Computed values

With PET-OMAD-S (machine-learned potential), we obtain for LiAgSe (space group F-43m, cubic) a volume of 19 Å³ per atom.
With HSE06, we obtain for Fe2InB2 (space group Cmmm) (remark: not the ground state) a volume of 11 Å³ per atom.
Calculations on SrMg2P2O8 (space group R-3) with SevenNet-0 (machine-learned potential) yield a volume of 12 Å³ per atom.
Calculations on GeSiO4 (space group Cmmm) (+1.6% biaxial strain in the (010) plane) with GGA-PBEsol yield a volume of 9 Å³ per atom.
Calculations on Sr2GeO4 (space group Ama2, orthorhombic) with rigid-ion Morse (force field) yield a volume of 16 Å³ per atom.
With HSE06, we obtain for ScHfN (space group P-6m2, hexagonal) a volume of 15 Å³ per atom.
With r²SCAN, we obtain for ReNi5 (space group P-62m, hexagonal) a volume of 11 Å³ per atom.
Calculations on NaCd2GaSe4 (space group I-42m) with GGA-PBEsol yield a volume of 27 Å³ per atom.
Calculations on B3 ZnO with PET-OMat-S (machine-learned potential) yield a volume of 12 Å³ per atom. Experimentally, ZnO (P63mc) has a volume of 11.80 Å³/atom (diffraction).
Calculations on In2Al3GaAs4P2 (space group Cm) (at 1 GPa) with PET-OMat-S+D3(BJ) (machine-learned potential) yield a volume of 23 Å³ per atom.
Calculations on WNi2Al3 (space group P4/mmm, tetragonal) with OFR2 yield a volume of 13 Å³ per atom.
With r²SCAN, we obtain for TiGa (space group Pnma) a volume of 16 Å³ per atom.